{"formula": "trigonal GaBP₂", "sg": "P3m1", "case": "(0001) plane strained biaxially by +1%", "xc": "MS2", "volume [Å³ per atom]": 16.2}
{"formula": "tetragonal MgCd₂Te₃", "sg": "I4̄m2", "xc": "GGA-PBEsol", "volume [Å³ per atom]": 33.9}
{"formula": "layered lithium cobalt oxide", "sg": "R3̄m", "case": "at a pressure of 6 GPa", "xc": "PET-MAD-S 1.6 (machine-learned potential)", "volume [Å³ per atom]": 7.7, "expt.": "LiCoO2 (R-3m) at ambient pressure: volume = 8.04 Å³/atom (298 K, diffraction)"}
{"formula": "HP3-silicon disulfide", "case": "(001) plane strained biaxially by -4.5%", "xc": "PBE+D3(BJ)", "volume [Å³ per atom]": 20.1, "expt.": "unstrained SiS2 (I-42d): volume = 21.34 Å³/atom (diffraction)"}
{"formula": "WGe2Ru", "sg": "Fm-3m", "xc": "r²SCAN", "volume [Å³ per atom]": 14.4}
{"formula": "CaZn5", "sg": "P6/mmm", "xc": "LDA", "volume [Å³ per atom]": 15.8}
{"formula": "ζ′-Au₅Sn", "xc": "optB86b-vdW", "volume [Å³ per atom]": 18.4, "expt.": "volume = 17.88 Å³/atom (diffraction)"}
{"formula": "NaInO2", "sg": "R-3m", "xc": "LAK", "volume [Å³ per atom]": 15.6}
{"formula": "TiRuAgCu", "sg": "I-4m2", "xc": "GGA-PBEsol", "volume [Å³ per atom]": 14.0}
{"formula": "D022 TaGa₃", "case": "(001) plane strained biaxially by -1.2%", "xc": "GGA-PBEsol", "volume [Å³ per atom]": 15.1, "expt.": "unstrained TaGa3 (I4/mmm): volume = 16.05 Å³/atom (diffraction)"}
{"formula": "tetragonal TaNb₂", "sg": "I4/mmm", "xc": "MACE-MPA-0 (machine-learned potential)", "volume [Å³ per atom]": 18.3}
{"formula": "8H-silicon carbide", "case": "relaxed from P63mc polymorph 1", "xc": "PET-OMat-S (machine-learned potential)", "volume [Å³ per atom]": 10.5, "expt.": "volume = 10.34 Å³/atom (8-layer polytype, diffraction)"}